compound, symmetry, system, method, remark, result, experiment
orthorhombic tridymite (SiO2), "C222_1, orthorhombic", -, RPBE, doubtful, directionally averaged hole effective mass (harmonic mean) 2.761 mₑ, -
Cu, Fm-3m, "+3% uniaxial strain along [111], other dimensions held", r2SCAN, -, calculated band gap 0.0 eV, "unstrained Cu (Fm-3m): band gap = 0 eV (a metal, no gap)"
6H-SiC, -, started as P63mc, LDA, doubtful: it includes the strain energy of another functional's geometry, relative energy E_rel (reference: Pmma structure) -755.9 meV per atom, -
trigonal Se, -, -, MACE-MPA-0+D3(BJ) (machine-learned potential), -, V/N 29 A^3/atom, volume = 27.10 Å³/atom (diffraction)
Cd4SSeTe2, Pm, at 4 GPa, r²SCAN+D3(BJ), -, V/N 28 A^3/atom, -
In2Cu3Ag3, "Pmm2, orthorhombic", +2% uniaxial strain along [100], PET-OMat-S (machine-learned potential), doubtful: it relaxed to a cell whose proportions differ from the given one's by over 8%, V/N 18 A^3/atom, -
cubic FeBaO3, "Pm-3m, cubic", -1% biaxial strain in the (001) plane, PBEsol, -, V/N 12 A^3/atom, "unstrained FeBaO3 (R3m): volume = 13.08 Å³/atom (293 K, diffraction)"
NiKCsF6, "F-43m, cubic", -, HSE06, -, calculated lowest direct band-gap energy E_dir 4.360 eV, -
KTaO3, R-3, -, GLLB-SC, -, calculated lowest direct band-gap energy E_dir 7.133 eV, "KTaO3 (Pm-3m): smallest direct gap = 4.15 eV (295 K, spectroscopic ellipsometry)"
ZnNi2TiSr, "Amm2, orthorhombic", -, rSCAN, doubtful: it includes the strain energy of another functional's geometry, formation enthalpy 0.0 eV/atom, -
ordered Hf0.5Ti0.5O2, "Pmc2_1, orthorhombic", +1.5% biaxial strain in the (100) plane, PBEsol, doubtful: two programs disagree under PBEsol, low-frequency dielectric constant 15, "unstrained Hf0.5Ti0.5O2 (phase not stated): static permittivity = 34.6 (ceramic, furnace-cooled (low) form)"
hcp Ru, P63/mmc, -, PBE, -, V/N 14 A^3/atom, volume = 13.55 Å³/atom (diffraction)
MgPbS2, "P3m1, trigonal", -, PET-OMat-S (machine-learned potential), -, V/N 29 A^3/atom, -
ZrSSe, "P3m1, trigonal", -, LDA, -, C33 48.67 GPa; C44 13.26 GPa, -
rock-salt CrN, "Fm-3m, cubic", -, PBEsol, not the ground state, density of states within about 0.2 eV of the Fermi energy 1.169 states/eV per atom; Fermi velocity averaged over the Fermi surface 2.487 10⁵ m/s; maximum spin magnetic moment on a single atom 1.849 Bohr magnetons, "ordered moment = 2.4 μB (for Cr, in the orthorhombic phase below the Néel point, by neutron diffraction)"
ZrGeO4, P4/nbm, -, rigid-ion Morse (force field), -, G_VRH 94.48 GPa; Young's modulus E in the Hill approximation 253.0 GPa; Poisson's ratio from the Hill-averaged bulk and shear moduli 0.339; longitudinal sound speed in the polycrystalline material 7.990 km s⁻¹; transverse elastic wave velocity in the polycrystal 3.944 km s⁻¹; Debye temperature ΘD from the average sound velocity 604.2 K, -
Sn2CdMgO6, "Cm, monoclinic", -3% uniaxial strain along [100], PBE, -, ΔE vs. the undeformed cell 2.630 meV per atom; longitudinal stress in uniaxial tension (+) or compression (−) -1.851 GPa, -
KFeZr2O6, Amm2, -, PBEsol, not the ground state, V/N 14 A^3/atom, -
PtNi5, P-3m1, -, PBEsol, -, formation enthalpy 0.0 eV/atom, -
ZrW2N3, I4/mmm, -, PBEsol, without LO-TO splitting, maximum zone-center phonon frequency (no LO-TO splitting) 626 cm^-1, -
Pd3Pt3CoMn, "P-4m2, tetragonal", -, WC, -, net spin moment 1.0 μB/atom, -
AlCuTi2, "Pmmm, orthorhombic", -, revPBE, doubtful, Fermi velocity averaged over the Fermi surface 3.030 10⁵ m/s, -
GaInCu2O4, "P-3m1, trigonal", -, r2SCAN, -, calculated lowest direct band-gap energy E_dir 1.462 eV, -
cubic InN, -, -, PBEsol, -, G_VRH 52.16 GPa; Young's modulus E in the Hill approximation 138.6 GPa; total energy per atom referenced to the wurtzite (B4) structure 10.87 meV per atom; Poisson's ratio from the Hill-averaged bulk and shear moduli 0.328; Vickers hardness (empirical model) 7.876 GPa; longitudinal sound speed in the polycrystalline material 5.443 km s⁻¹, "InN (wurtzite, P63mc): Knoop hardness = 1140 kgf/mm²"
NbInBa4O8, "C2/m, monoclinic", "+3% biaxial strain in the (100) plane, other dimensions held", PBE, doubtful, electron effective mass 2.16 mₑ, -
MoTi2HfO8, "Imm2, orthorhombic", -, HSE06, -, maximum spin magnetic moment on a single atom 1.673 Bohr magnetons, -
Ta2O5, "Pbam, orthorhombic", -, r2SCAN, -, calculated density 6.064 g/cm³; average distance from each atom to its closest neighbor 1.863 Å; lattice parameter a 5.643 Å; b-axis lattice constant 12.02 Å; c 3.569 Å; minimum pair distance r_min around Ta sites 1.818 Å, Ta2O5 (rhombic): density = 8.2 g/cm³
Zn2SrP2, "P-3m1, trigonal", -, PBEsol, -, min. optical phonon freq. at Γ (imag. as negative) 81.18 cm^-1, -
Bi2Sb2Se3Te3, "Cm, monoclinic", at 1.5 GPa, PET-MAD-S 1.6+D3(BJ) (machine-learned potential), -, V/N 30 A^3/atom, -
ScPO4, I-4, -, PBEsol, -, formation enthalpy -2.9 eV/atom, -
LiCsH4SO5, "Cm, monoclinic", +1.5% biaxial strain in the (001) plane, PBE, -, electron effective mass 1.05 mₑ, -
TaSSe, P-6m2, on the lattice of MoSSe, LDA, -, density of states within about 0.2 eV of the Fermi energy 0.927 states/eV per atom, -